zircon-type HfSiO$_4$; DFT-PBEsol; elastic constant C33 488.3 GPa; elastic constant C44 110.4 GPa; Poisson's ratio (Hill average) 0.296; longitudinal speed of sound in a polycrystal 7.357 km/s; transverse speed of sound in a polycrystal 3.962 km/s; elastic Debye temperature 596.3 K
TiRuGe in P4/nmm; DFT-r2SCAN; elastic constant C33 265.6 GPa; elastic constant C44 37.32 GPa; Drude plasma energy (mean over directions) 3.262 eV; Drude plasma energy (in the basal plane) 3.405 eV; Drude plasma energy (along c) 2.955 eV; resistivity times mean free path, ρλ (mean over directions) 21.99 10⁻¹⁶ Ω m²
CSi$_7$ in P3m1; DFT-PBEsol; elastic constant C33 261.7 GPa; elastic constant C44 52.55 GPa; Poisson's ratio (Hill average) 0.257; Vickers hardness (empirical estimate) 8.877 GPa; longitudinal speed of sound in a polycrystal 8.510 km/s; transverse speed of sound in a polycrystal 4.869 km/s
Zr2RuN in P63/mmc; DFT-r2SCAN; elastic constant C33 389.3 GPa; elastic constant C44 58.22 GPa; Poisson's ratio (Hill average) 0.307; longitudinal speed of sound in a polycrystal 6.215 km/s; transverse speed of sound in a polycrystal 3.279 km/s; elastic Debye temperature 440.9 K
delafossite LaCuO$_2$; DFT (LDA); elastic constant C33 217.6 GPa; elastic constant C44 9.84 GPa; Poisson's ratio (Hill average) 0.396
Al in I4/mmm; DFT-PBEsol; elastic constant C33 111.9 GPa; elastic constant C44 38.68 GPa; highest zone-centre vibration of the computed cell 320.2 cm⁻¹; Poisson's ratio (Hill average) 0.328; longitudinal speed of sound in a polycrystal 6.720 km/s; transverse speed of sound in a polycrystal 3.401 km/s [expt.: Al (Fm-3m): Poisson's ratio = 0.35 (refined aluminium), longitudinal speed of sound = 6374 m/s (isotropic, derived from tabulated elastic moduli); Al (phase not stated): transverse speed of sound = 3.04 km/s (rolled, isotropic)]
IrHg2 in P4/mmm; DFT-PBEsol; elastic constant C33 243.6 GPa; elastic constant C44 69.61 GPa; Poisson's ratio (Hill average) 0.320; longitudinal speed of sound in a polycrystal 3.592 km/s; transverse speed of sound in a polycrystal 1.848 km/s; elastic Debye temperature 222.8 K
ScCu$_2$Si$_2$ in I4/mmm; DFT-PBEsol; elastic constant C33 246.3 GPa; elastic constant C44 87.12 GPa; Poisson's ratio (Hill average) 0.270; longitudinal speed of sound in a polycrystal 6.590 km/s; transverse speed of sound in a polycrystal 3.700 km/s; elastic Debye temperature 505.2 K
Sc2GaC2 in I4/mmm; DFT-PBEsol; elastic constant C33 346.9 GPa; elastic constant C44 73.56 GPa; Drude plasma energy (mean over directions) 4.269 eV; Drude plasma energy (in the basal plane) 4.345 eV; Drude plasma energy (along c) 4.114 eV; resistivity times mean free path, ρλ (mean over directions) 13.86 10⁻¹⁶ Ω m²
AlB2-type TiB$_2$; DFT-PBEsol; elastic constant C33 475.4 GPa; elastic constant C44 275.7 GPa; Poisson's ratio (Hill average) 0.120; longitudinal speed of sound in a polycrystal 11.68 km/s; transverse speed of sound in a polycrystal 7.670 km/s; elastic Debye temperature 1232 K [expt.: C33 = 440 GPa (hexagonal, single crystal, 298 K), C44 = 260 GPa (single crystal, dynamic resonance), Poisson's ratio = 0.11 (ceramic, hot pressed), longitudinal speed of sound = 10930 m/s (ceramic, about 1% porous, ultrasonic), transverse speed of sound = 7000 m/s (ceramic), Debye temperature = 1024 K]
SnGeSi$_4$ in I-4m2; DFT-PBEsol; elastic constant C33 128.2 GPa; elastic constant C44 60.34 GPa; Poisson's ratio (Hill average) 0.233; Vickers hardness (empirical estimate) 7.592 GPa; longitudinal speed of sound in a polycrystal 6.228 km/s; transverse speed of sound in a polycrystal 3.674 km/s
rutile SnO$_2$; DFT-PBEsol; elastic constant C33 401.6 GPa; elastic constant C44 88.79 GPa; Poisson's ratio (Hill average) 0.302 [expt.: C33 = 449.6 GPa (cassiterite (rutile structure), 298 K), C44 = 103.1 GPa (cassiterite (rutile structure), 298 K), Poisson's ratio = 0.29 (298 K)]
rutile-type RhO$_2$; DFT-PBEsol; elastic constant C33 568.5 GPa; elastic constant C44 116.4 GPa; Poisson's ratio (Hill average) 0.333
Ta2WIr in P4/mmm; DFT-r2SCAN; elastic constant C33 442.8 GPa; elastic constant C44 96.00 GPa; Drude plasma energy (mean over directions) 5.065 eV; Drude plasma energy (in the basal plane) 5.213 eV; Drude plasma energy (along c) 4.756 eV; resistivity times mean free path, ρλ (mean over directions) 10.77 10⁻¹⁶ Ω m²
ScAl$_2$N$_3$ in P3m1; DFT-PBEsol; elastic constant C33 374.2 GPa; elastic constant C44 27.94 GPa; Poisson's ratio (Hill average) 0.346; longitudinal speed of sound in a polycrystal 8.782 km/s; transverse speed of sound in a polycrystal 4.259 km/s; elastic Debye temperature 627.6 K
hexagonal close-packed Mg, under 1 GPa; DFT-PBEsol; elastic constant C33 76.73 GPa; elastic constant C44 20.26 GPa; Poisson's ratio (Hill average) 0.279; longitudinal speed of sound in a polycrystal 6.211 km/s; transverse speed of sound in a polycrystal 3.439 km/s; elastic Debye temperature 407.6 K [expt.: Mg (P63/mmc) at ambient pressure: C33 = 61.7 GPa (experimental value quoted from the AIP Handbook), Poisson's ratio = 0.29 (>99% pure), longitudinal speed of sound = 5.77 km/s (ultrasonic), transverse speed of sound = 3050 m/s (mean value), Debye temperature = 330 K (average value); Mg (hcp, P63/mmc) at ambient pressure: C44 = 16.4 GPa (single crystal, 300 K)]
LiInSe$_2$ in R-3m; DFT-PBEsol; elastic constant C33 65.88 GPa; elastic constant C44 25.13 GPa; Poisson's ratio (Hill average) 0.225; longitudinal speed of sound in a polycrystal 3.937 km/s; transverse speed of sound in a polycrystal 2.344 km/s; elastic Debye temperature 279.5 K [expt.: LiInSe2 (Pna21): Debye temperature = 265 K (calorimetric, adiabatic microcalorimetry from 2 K)]
LuCo$_3$B$_2$ in P6/mmm; DFT-PBEsol; elastic constant C33 349.5 GPa; elastic constant C44 151.7 GPa; highest zone-centre vibration of the computed cell 680.3 cm⁻¹; Poisson's ratio (Hill average) 0.255; longitudinal speed of sound in a polycrystal 6.456 km/s; transverse speed of sound in a polycrystal 3.703 km/s
YNi$_2$B$_2$C in I4/mmm; DFT-PBEsol; elastic constant C33 283.6 GPa; elastic constant C44 63.71 GPa; Poisson's ratio (Hill average) 0.325; longitudinal speed of sound in a polycrystal 6.954 km/s; transverse speed of sound in a polycrystal 3.539 km/s; elastic Debye temperature 538.3 K [expt.: C33 = 261 GPa (single crystal, 300 K, resonant ultrasound spectroscopy), C44 = 64.3 GPa (77 K, ultrasonic phase method), Debye temperature = 537 K (calorimetric, specific heat)]
TiTaNbAl$_5$ in P4/mmm; DFT-PBEsol; elastic constant C33 231.6 GPa; elastic constant C44 98.56 GPa; Poisson's ratio (Hill average) 0.259
AlBAs2 in P-4m2; DFT-PBEsol; elastic constant C33 188.4 GPa; elastic constant C44 72.85 GPa; Poisson's ratio (Hill average) 0.235; Vickers hardness (empirical estimate) 9.348 GPa; longitudinal speed of sound in a polycrystal 6.429 km/s; transverse speed of sound in a polycrystal 3.786 km/s
GaAl2N3 in P3m1, -1% biaxial strain in the (0001) plane; DFT-PBEsol; elastic constant C33 442.3 GPa; elastic constant C44 95.19 GPa; energy relative to the unstrained cell 3.561 meV/atom; mean in-plane stress, positive in tension -4.907 GPa; Poisson's ratio (Hill average) 0.271; longitudinal speed of sound in a polycrystal 9.168 km/s
RuRhNiAl$_3$ in P4mm; DFT-PBEsol; elastic constant C33 353.8 GPa; elastic constant C44 119.2 GPa; Poisson's ratio (Hill average) 0.263; longitudinal speed of sound in a polycrystal 6.832 km/s; transverse speed of sound in a polycrystal 3.876 km/s; elastic Debye temperature 549.7 K
WVSi$_4$ in P4/mmm; DFT-PBEsol; elastic constant C33 492.9 GPa; elastic constant C44 217.1 GPa; Poisson's ratio (Hill average) 0.171; longitudinal speed of sound in a polycrystal 7.726 km/s; transverse speed of sound in a polycrystal 4.866 km/s; elastic Debye temperature 678.9 K